GW (G₀W₀@LDA) predicts that Y₂InN₃ in P-3m1 has a calculated band gap Eg of 2.19 eV. SevenNet-0 (machine-learned potential) predicts that VP₂O₇ in P2₁ ((100) plane strained biaxially by -1.2%) has a V/N of 13.0 Å³ per atom. Experiment gives unstrained VP2O7 (P21) a volume of 12.38 Å³/atom (diffraction). r²SCAN+SOC predicts that MoRe₃S₄Te₄ in R3m (remark: doubtful) has a DOS near EF (about ±0.4 eV) of 0.244 states/eV per atom. GGA-PBE gives cubic K3Sb in Fm-3m a me* of 0.11 m0. GGA-PBE predicts that LuTaO₄ in P-4m2 has an orientationally averaged effective hole mass (harmonic average) of 1.380 m0. HSE06@PBE gives 1T-SnS₂ ((0001) plane strained biaxially by -2.4%) a calculated band gap Eg of 2.13 eV. As measured, unstrained SnS2 (CdI2 type, P-3m1) has a band gap of 2.22 eV (single crystal, 300 K, indirect, allowed transitions, optical absorption). LDA predicts that ScBi2AlO6 in P-6m2 has a lowest optical-branch frequency at the BZ center (negative for an imaginary mode) of 52.83 cm-1. HSE06 predicts that HfSn₃O₈ in C222 has a calculated smallest valence-to-conduction band gap at the same k-point of 4.241 eV.